Calculated properties

RbKSnCl4 (I4mm)
functional: r2SCAN+rVV10
V/N: 34.4 Å³ per atom

Zr2NbBi (P4/mmm)
functional: r2SCAN
V/N: 22.0 Å³ per atom

C12H8O4 (P-1)
functional: r2SCAN+rVV10
V/N: 9.1 Å³ per atom
expt.: volume 9.79 Å³/atom (diffraction)

Ca2MgMoN4 (Pmn21)
functional: r2SCAN
V/N: 15.3 Å³ per atom

CsRbPbBr4 (I4mm)
functional: r2SCAN+rVV10
V/N: 42.8 Å³ per atom

Hf2RhGa3 (Cm)
functional: r2SCAN
V/N: 16.9 Å³ per atom

W9C4 (R32)
functional: r2SCAN
V/N: 12.8 Å³ per atom

Sr3LaY3Te8 (R-3m)
functional: r2SCAN+rVV10
V/N: 34.4 Å³ per atom

La2Pt6Ga (C2/m)
functional: r2SCAN
V/N: 19.1 Å³ per atom

K3Ca2RhO6 (C2/m)
functional: r2SCAN
V/N: 14.6 Å³ per atom

C5H13N3O3 (P-1)
functional: r2SCAN+rVV10
V/N: 8.6 Å³ per atom
expt.: volume 9.02 Å³/atom (120 K, diffraction)

Nb2VIr (P42/mmc)
functional: r2SCAN
V/N: 16.0 Å³ per atom

Hf2Ti2Nb3 (R-3m)
functional: r2SCAN
V/N: 19.1 Å³ per atom

Sc2ZrMoO8 (Cmmm)
functional: r2SCAN
V/N: 12.0 Å³ per atom

Zr4TaC4 (I4/m)
functional: r2SCAN
V/N: 14.0 Å³ per atom

PdPtAl (P63/mmc)
functional: r2SCAN
V/N: 14.5 Å³ per atom